{"formula": "1T-niobium(IV) telluride", "case": "-1.6% uniaxial strain parallel to [11-20]", "experimental value": "unstrained NbTe2 (C2/m): volume 26.20 Å³/atom (diffraction)", "xc": "HSE06+D3(BJ)", "volume [Å³ per atom]": 24}
{"formula": "Fe7Ni", "sg": "Cmmm", "case": "+1.2% biaxial strain in the (001) plane", "xc": "EAM (force field)", "volume [Å³ per atom]": 12}
{"formula": "ZnGeSb", "sg": "P-3m1, #164", "xc": "r2SCAN", "volume [Å³ per atom]": 27}
{"formula": "Ti2MnFe", "sg": "Pm-3m, #221", "xc": "r2SCAN", "remark": "doubtful", "volume [Å³ per atom]": 13}
{"formula": "FePd6Sb", "sg": "P4/mmm", "case": "-1.5% biaxial strain in the (001) plane", "xc": "PBEsol", "volume [Å³ per atom]": 15}
{"formula": "EuNi4Sb2", "sg": "P42/mnm, #136", "xc": "r2SCAN", "volume [Å³ per atom]": 17}
{"formula": "Au8Ba2Bi3Sb", "sg": "Pm, #6", "xc": "PET-MAD-S 1.6 (machine-learned potential)", "remark": "doubtful: it relaxed to a cell whose proportions differ from the given one's by over 8%", "volume [Å³ per atom]": 26}
{"formula": "ordered TiIn0.5Al0.5", "sg": "P4/mmm, #123", "xc": "LDA", "volume [Å³ per atom]": 17}
{"formula": "gallium monosulfide", "sg": "Cmcm, #63", "experimental value": "GaS (P63/mmc): volume 21.57 Å³/atom (diffraction)", "xc": "r2SCAN+D3(BJ)", "volume [Å³ per atom]": 22}
{"formula": "Mn2Co4AlGe", "sg": "P4/mmm, #123", "xc": "PET-OMat-S (machine-learned potential)", "volume [Å³ per atom]": 12}
{"formula": "Sc3InGaN5", "sg": "Imm2, #44", "xc": "r2SCAN", "volume [Å³ per atom]": 11}
{"formula": "La2MnAlO6", "sg": "P4/mmm, #123", "xc": "PBEsol", "remark": "doubtful", "volume [Å³ per atom]": 11}